Calculated properties

formula	space group	system	theory	remark	result	experiment
AsGaSc2Ta2	F222	-	PET-OMAD-S (machine-learned potential)	-	volume 17.6 Å³ per atom	-
β-tin nitride	P63/m	(0001) face, slab thickness = 5.2 Å	r²SCAN	-	ionization potential 5.82 eV	Sn3N4 (Fd-3m): ionisation energy 5.9 eV (film)
PtNi3	Cmmm	-	GGA-PBEsol	doubtful	net moment 0.58 μB per atom	Ni0.75Pt0.25 (alloy): saturation moment per atom 0.44 μB
orthorhombic SZO	Pnma	Na_Sr defect, Na doping level: 12.5%	GGA-PBE	-	lattice constant a 5.877 Å; lattice constant b 8.264 Å; lattice constant c 5.825 Å; mean distance from the doped site to its 8 nearest neighbours 2.836 Å; change in volume per atom -0.155 %	-
MoNbS4	P-6m2	neutral Mo vacancy, under -1.2% of biaxial strain in the (0001) plane, 24-atom cell	PBE+D3(BJ)	-	density of states within about 0.4 eV of the Fermi level 0.700 states/eV per atom	-
C2HfSi	R3m	neutral C_i defect, +2.25% biaxial epitaxial strain on (0001) (ordered-phase indexing), 28-atom simulation cell, elemental phases as reference	DFT-LDA	doubtful: it includes the strain energy of another functional's geometry	defect formation energy 1.53 eV	-
PdSn	Pnma	(010) surface, 7.9 Å film	GGA-PBEsol	-	work function 4.44 eV	-
InN3ScY	-	(010) slab, ~7 Å thick, indexed on the ordered crystal's axes	LAK	-	electron affinity 2.36 eV	-